DFT results

Cu5In (space group C2/m), -3% biaxial strain in the (001) plane / DFT (r2SCAN) / frequency of the lowest Γ-point optical mode (negative values denote imaginary frequencies): 63.35 cm^-1
Al2Sc2Y3N7 (space group R-3m) / DFT (r2SCAN) / average volume per atom: 11.9 A^3/atom
Sn3C (space group R-3m) / DFT (PBEsol) / average volume per atom: 22.4 A^3/atom
CaMgVI6 (space group P312), +1% biaxial strain in the (0001) plane / rVV10 / average volume per atom: 36.2 A^3/atom
orthorhombic ZnGeN2, +2% uniaxial strain along [100], other dimensions held / DFT (r2SCAN) / computed minimum direct band gap: 2.201 eV; vs measured: unstrained ZnGeN2 (beta-NaFeO2-type orthorhombic, Pna21): band gap 3.4 eV (powder, UV-vis diffuse reflectance)
Cs2SiCl6 (space group Fm-3m) / PET-MAD-S 1.6 (machine-learned potential) (remark: without LO-TO splitting) / ω_max(Γ): 408 cm^-1
C2F6S (space group P21/m), at 2 GPa / HSE06+D3(BJ) / computed VBM–CBM gap: 6.84 eV
NiSi2 (space group Fm-3m) / LDA (VWN) / computed VBM–CBM gap: 0.00 eV